Computed values

| crystal | space group | case | method | remark | result | measured |
|---|---|---|---|---|---|---|
| PtPd3Se8 | C2/m | sheet, 2 layers | r2SCAN+D3(BJ) | - | density of states within about 0.2 eV of the Fermi level 0.335 states/eV per atom | - |
| orthorhombic SrZnO2 | Cmcm, #63 | - | HSE | - | density 5.548 g/cm³; mean distance to the nearest neighbour 2.122 Å; lattice constant a 3.342 Å; lattice constant b 11.39 Å; lattice constant c 5.816 Å; mean distance from Sr to its 6 nearest neighbours 2.588 Å | - |
| monoclinic Hf2Ni3Cu4 | C2/m, #12 | substitutional zirconium impurity at the hafnium site (Zr_Hf), 1 out of 8 | r2SCAN+rVV10 | doubtful: it includes the strain energy of another functional's geometry | substitution energy 0.08 eV | - |
| tetragonal Ti5GeSb2 | I4/mcm, #140 | (1 0 1) facet, 11.5 Å thick layer | HSE | - | density of states within about 0.2 eV of the Fermi level 0.588 states/eV per atom | - |
| Sc5SiS5 | C2/m | Hf substituting for Sc (site 1 of 3), 1 in 20 | HSE | - | density of states within about 0.4 eV of the Fermi level 0.195 states/eV per atom | - |
| tetragonal Hf4FeSi | P4/mcc, #124 | (1 0 1) facet, 6.1 Å thick layer | LDA | - | work function 3.57 eV | - |
| AuNi5Se8 | F-43m | neutral Se vacancy (next to 4 Ni), 28-atom cell | r²SCAN | - | density of states within about 0.4 eV of the Fermi level 0.564 states/eV per atom | - |
| CaNiN | P42/mmc | Co substituting for Ni, 1 in 8 | PET-OMat-S (machine-learned potential) | - | substitution energy 0.19 eV | - |
| monoclinic La2WMoC3 | Cm, #8 | (0 1 0) facet, 3.4 Å thick layer | HSE | - | work function 2.01 eV | - |
| tetragonal V5B2C | I4/mcm, #140 | substitutional titanium impurity at the vanadium site (Ti_V) (8-fold site), 5% Ti-doped | r²SCAN | - | density of states within about 0.4 eV of the Fermi level 0.488 states/eV per atom | - |
| cubic Cs2ZrCl6 | Fm-3m, #225 | neutral native zirconium interstitial (Zr_i), 36-atom simulation cell | LAK | doubtful: the moment doesn't fit the electron count, so bands are partly filled on this k-mesh | theoretical widest gap near the Fermi level 3.596 eV; theoretical gap between filled and empty levels 0.000 eV | Cs2ZrCl6 (Fm-3m): optical gap = 4.77 eV (nanostructure, UV-visible absorption onset) |
| trigonal Ge2Te3 | P-31m, #162 | - | HSE | - | density of states within about 0.4 eV of the Fermi level 0.295 states/eV per atom | - |
| monoclinic ordered MoTe1.5S0.5 | Cm, #8 | - | rev-vdW-DF2 | - | volume 24.0 Å³ per atom | - |
| trigonal KNaPH | P3m1, #156 | - | GGA-PBEsol | - | electron effective mass 0.27 electron masses | - |
| tetragonal BaCa2LaNi | P4/mmm, #123 | neutral barium vacancy (V_Ba), 30-atom supercell, referenced to the pure elements | BLYP | doubtful: it includes the strain energy of another functional's geometry | formation energy 0.83 eV | - |
| Cs2SnCl4Br2 | I4/mmm | (100) surface, 15.0 Å film | r2SCAN+SOC | doubtful: it includes the strain energy of another functional's geometry | surface energy 0.11 J/m² | - |
| stannite Cu2CdSnS4 | I-42m | Er substituting for Sn, 1 in 4 | HISS | doubtful | net spin moment of the cell 2.75 μB; largest spin moment on one atom 3.000 μB | - |
| InAlAsSb | Pmn21 | (100) surface, 19.5 Å film | GGA-PBEsol | - | electron affinity 4.01 eV | - |
| rhombohedral CaB2GeO6 | R-3, #148 | substitutional lead impurity at the germanium site (Pb_Ge), 1 out of 4 | HSE | doubtful: it includes the strain energy of another functional's geometry | substitution energy 3.29 eV | - |
| hexagonal ZrO | P-62m | K substituting for Zr (6-fold site), 1 in 18 | r2SCAN+SOC | - | density of states within about 0.4 eV of the Fermi level 0.243 states/eV per atom | - |
| SnSi5N8 | Pm | - | HSE | - | density 3.914 g/cm³; mean distance to the nearest neighbour 1.745 Å; lattice constant a 7.714 Å; lattice constant b 2.981 Å; lattice constant c 7.843 Å; β of the conventional cell 119.2 ° | - |
| Pb2SnSeTe2 | P3m1 | (11-20) surface, 4.4 Å film | HISS+SOC | - | ionization energy 5.21 eV | - |
| rhombohedral RbAlSbH | R3m, #160 | (11-20) facet, 13.1 Å thick layer | HSE | - | distance between the film's outermost nuclei 11.49 Å; shortest distance between two atoms 1.644 Å | - |
| monoclinic Si2C | P2/m, #10 | neutral carbon vacancy (V_C) (next to 1 C), supercell of 24 atoms, under silicon-rich conditions | GGA-PBEsol | - | formation energy 2.62 eV | - |